CuSc2O [R3m], +3% biaxial strain in the (0001) plane
functional: PBEsol
remark: without LO-TO splitting
highest optical phonon frequency at Γ: 342 1/cm

rhombohedral Ga$_4$NP$_2$As [R3m, #160], at 6 GPa
functional: PBEsol
calculated band-gap energy: 0.00 eV

tetragonal WPd$_2$Ag [P4/mmm, #123], +0.75% biaxial strain in the (001) plane
functional: PBEsol+DMFT
maximum long-time d-shell magnetic moment in the paramagnetic phase: 0.015 μ_B
instantaneous d-shell moment (maximum over sites): 0.760 μ_B
QP mass enhancement: 1.017

trigonal V$_6$N [P$\bar{3}$1m, #162], on the lattice of Mn6N
functional: r2SCAN
calculated band-gap energy: 0.00 eV

zinc-blende InP, +2.4% uniaxial strain along [110]
functional: PBEsol
energy difference ΔE with respect to the unstrained lattice: 3.845 meV atom⁻¹
longitudinal stress in uniaxial tension (+) or compression (−): 2.009 GPa

triclinic InGa$_2$AlSb$_3$As [P1, #1]
functional: r2SCAN
calculated band-gap energy: 0.64 eV

YC6 [R-3m], on the lattice of CaC6
functional: r2SCAN
density of states N(E) averaged over approximately E$_F$ ± 0.2 eV: 0.217 states/eV per atom

alpha-PbO2-type SiO$_2$
functional: PBEsol
static k value: 11.1
experiment: SiO2 (amorphous, vitreous silica): static permittivity 3.8 (293 K)

rhombohedral BaSn$_2$I$_6$ [R$\bar{3}$m, #166]
functional: rVV10
calculated minimum direct band gap: 1.700 eV

LiNbO3-type MgSnO$_3$
functional: PET-OMAD-S (machine-learned potential)
G$_{Hill}$: 88.25 GPa
E$_{VRH}$: 223.6 GPa
second-order elastic constant C$_{11}$: 286.2 GPa
second-order elastic constant C$_{12}$: 111.3 GPa
second-order elastic constant C$_{13}$: 100.3 GPa
second-order elastic constant C$_{33}$: 247.1 GPa

rhombohedral YScAl$_2$O$_6$ [R$\bar{3}$, #148]
functional: r2SCAN
static k value: 15.2

B2 RhAl [Pm$\bar{3}$m, #221]
functional: LDA
cell volume per atom: 12.9 A^3/atom

tetragonal TaNbRu$_3$Co$_3$ [P4mm, #99]
functional: TM
density of states N(E) averaged over approximately E$_F$ ± 0.2 eV: 1.046 states/eV per atom

tetragonal RhPdZnAl [P4mm, #99], on the lattice of RhPdZnGa
functional: BEEF-vdW
calculated band-gap energy: 0.00 eV

AuAgF6 [R-3]
functional: r2SCAN
a: 5.683 Å
unit cell dimension c: 14.53 Å
mass density: 5.135 g cm⁻³
experiment: a = 5.284, c = 15.045 Å (299 K, synchrotron powder XRD)

Ti3VC2 [R-3m]
functional: MACE-MPA-0 (machine-learned potential)
minimum optical phonon frequency ω$_{min}$ at the Γ point (imaginary modes negative): 169.4 1/cm

orthorhombic Sn$_6$TeSe$_3$ [Amm2, #38]
functional: rev-vdW-DF2
density of states N(E) averaged over approximately E$_F$ ± 0.2 eV: 0.373 states/eV per atom

orthorhombic ZrSi$_4$C$_2$Ge$_3$ [Imm2, #44]
functional: MACE-MPA-0 (machine-learned potential)
minimum optical phonon frequency ω$_{min}$ at the Γ point (imaginary modes negative): 60.84 1/cm

LaCu2Sn3 [P6/mmm]
functional: PBEsol
minimum optical phonon frequency ω$_{min}$ at the Γ point (imaginary modes negative): -32.02 1/cm

monoclinic Ba$_3$Pd$_3$Zn$_3$GaSi$_2$ [Cm, #8]
functional: HSE06
ΔH$_f$: -0.56 eV atom⁻¹

monoclinic InGa$_2$AlSb$_2$As$_2$ [Cm, #8]
functional: SevenNet-0 (machine-learned potential)
bulk modulus K: 46 GPa

hexagonal AuMg$_5$ [P$\bar{6}$2m, #189]
functional: PBEsol
minimum optical phonon frequency ω$_{min}$ at the Γ point (imaginary modes negative): 79.46 1/cm

tetragonal RbMgCsF$_4$ [I4mm, #107], on the lattice of RbMgTlF4
functional: HSE06
calculated minimum direct band gap: 8.866 eV

Sr2GeO4 [I4/mmm], +1.5% biaxial strain in the (001) plane, other dimensions held
functional: HSEsol
calculated minimum direct band gap: 4.616 eV

chalcopyrite AgAlS2 [I-42d]
functional: HSE06
ΔH$_f$: -0.91 eV atom⁻¹

InAgFr2Cl6 [Fm-3m, no. 225]
functional: PET-MAD-S 1.6 (machine-learned potential)
G$_{Hill}$: 16.22 GPa
E$_{VRH}$: 41.61 GPa
second-order elastic constant C$_{11}$: 57.22 GPa
second-order elastic constant C$_{12}$: 19.35 GPa
second-order elastic constant C$_{44}$: 14.62 GPa
Poisson's ratio ν$_H$ in the Hill approximation: 0.283

trigonal Cd$_2$ZnTe$_3$ [P3m1, #156], -0.5% biaxial strain in the (0001) plane
functional: SevenNet-0 (machine-learned potential)
remark: without LO-TO splitting
highest optical phonon frequency at Γ: 158 1/cm

tetragonal IrAsO$_4$ [I4$_1$md, #109]
functional: vdW-DF-cx
density of states N(E) averaged over approximately E$_F$ ± 0.4 eV: 0.466 states/eV per atom
largest local magnetic moment (spin contribution): 0.000 μ_B

GaAlInB2N5 [Cm]
functional: PBEsol
average high-frequency dielectric constant: 5.960
mean long-wavelength refractive index: 2.441

cubic Na$_2$LiTlCl$_6$ [Fm$\bar{3}$m, #225]
functional: PET-OMat-S (machine-learned potential)
cell volume per atom: 26.7 A^3/atom

tetragonal W$_2$B [I4/mcm, #140], -1.5% biaxial strain in the (110) plane
functional: WC
density of states N(E) averaged over approximately E$_F$ ± 0.2 eV: 0.572 states/eV per atom

Hg2Zn2Se3Te [P-4m2]
functional: HSE06
cell volume per atom: 27.5 A^3/atom